Calculations on tetragonal copper cadmium germanium selenide [I-4, tetragonal] (on the lattice of Cu2ZnGeSe4) with mBJ yield a calculated minimum direct band gap of 0.820 eV. As measured, unstrained Cu2CdGeSe4 (I-42m) has a band gap of 1.29 eV (300 K).

Calculations on hexagonal palladium platinum germanide (PdPtGe) [P6₃mc, hexagonal] (-2.4% biaxial strain in the (0001) plane) with SCAN yield a calculated energy band gap of 0.00 eV.

Calculations on KAuS2O8 [P-1] with hybrid DFT (HSE06) (remark: doubtful: it includes the strain energy of another functional's geometry) yield a formation energy from the elements of -1.29 eV/atom.

Calculations on monoclinic nickel silver copper oxide (NiAg₂CuO₄) [P2/m, monoclinic] (-1% biaxial strain in the (001) plane) with DFT (r2SCAN) yield a net magnetic moment μ of 0.33 μ_B/atom.

Calculations on monoclinic C₄H₆P₁₀ [P2₁/c, monoclinic] with PET-OMat-S (machine-learned potential) (remark: doubtful: it includes the strain energy of another functional's geometry) yield a formation energy from the elements of 0.28 eV/atom.

Calculations on orthorhombic yttrium lithium germanide (Y₃Li₄Ge₄) [Immm, orthorhombic] (on the lattice of Y3Cu4Ge4) with DFT (r2SCAN) yield a Debye characteristic temperature from elastic data of 447.0 K.

Calculations on hexagonal scandium rhodium germanide (ScRhGe) [P-62m, hexagonal] (+1.6% uniaxial strain along [11-20]) with HISS yield a DOS near EF (about ±0.2 eV) of 0.219 states/eV per atom, a strain energy per atom of 3.040 meV/atom and an axial stress under uniaxial loading (tensile positive) of 3.683 GPa.

With DFT (PBEsol), we obtain for orthorhombic Ni₅Ag₃ intermetallic [Fmmm, orthorhombic] a volume per atom of 12.7 A^3/atom.